DFT-HSE06 predicts that CaYTeSe (Cm) has a V/N of 27.4 Å3/atom.

PET-OMat-S (machine-learned potential) gives Ba2InO3Br (P4/nmm) (+2% biaxial strain in the (001) plane) a V/N of 21.5 Å3/atom.

optB88-vdW predicts that MgSe (#8) has a V/N of 26.5 Å3/atom.

DFT-r2SCAN predicts that BaIn2Ga2 (#139) (+2.4% biaxial strain in the (110) plane) has a V/N of 26.8 Å3/atom.

DFT-HSE06 predicts that Ti3Ge (#221) has a V/N of 15.9 Å3/atom.

r2SCAN+rVV10 gives ZnLaRu2Ge2 (P4mm) a V/N of 19.2 Å3/atom.

OFR2 gives HfGe2 (Cmcm) a V/N of 17.5 Å3/atom. As measured, it has a volume of 18.03 Å³/atom (diffraction).

DFT (LDA) gives TaRhNi (#194) a V/N of 13.4 Å3/atom.

DFT (LDA) predicts that epsilon-FeSi (#198) has a V/N of 10.5 Å3/atom.

r2SCAN+SOC gives MgHg5Se4Te2 (#156) a V/N of 30.8 Å3/atom.

DFT-r2SCAN predicts that Fe5Sn (Cmmm) has a V/N of 13.3 Å3/atom.

DFT-PBEsol predicts that α-V2O5 (#59) (+1.5% biaxial strain in the (100) plane) has a V/N of 13.0 Å3/atom. When unstrained V2O5 (Pmmn) is measured, the volume is 12.65 Å³/atom (diffraction).

DFT-PBEsol gives Cs2PbBr4 (#12) a V/N of 38.5 Å3/atom.

DFT-r2SCAN gives Ba2SrNP (#123) a V/N of 29.4 Å3/atom.

DFT-PBEsol gives TiMoRu6 (P4/mmm) a V/N of 13.8 Å3/atom.

DFT-r2SCAN predicts that Zr2Ge2TeSe (P4mm) has a V/N of 21.4 Å3/atom.

HSEsol+SOC gives Sr2Ru4Ge2AsP (Amm2) (+2% biaxial strain in the (100) plane) a V/N of 18.7 Å3/atom.

PET-OMAD-S (machine-learned potential) predicts that InGa3NP2As (Pmm2) has a V/N of 19.4 Å3/atom.

HSE12s predicts that L10 FePt has a V/N of 14.8 Å3/atom. Experimentally, it has a volume of 13.70 Å³/atom (diffraction).

DFT-r2SCAN predicts that BaCaSr4In2O2 (#139) has a V/N of 28.0 Å3/atom.

MS1 gives TlTeS (#1) (+2.25% biaxial strain in the (001) plane) a V/N of 33.6 Å3/atom.

DFT (LDA) predicts that SiGe (P-4m2) (+1% uniaxial strain along [100]) has a V/N of 21.1 Å3/atom.

CAM-B3LYP gives Sr4SeTe3 (Cmmm) a V/N of 36.4 Å3/atom.

BEEF-vdW gives Ga5PAsSb3 (R3m) (+1.6% biaxial strain in the (10-10) plane) a V/N of 27.9 Å3/atom.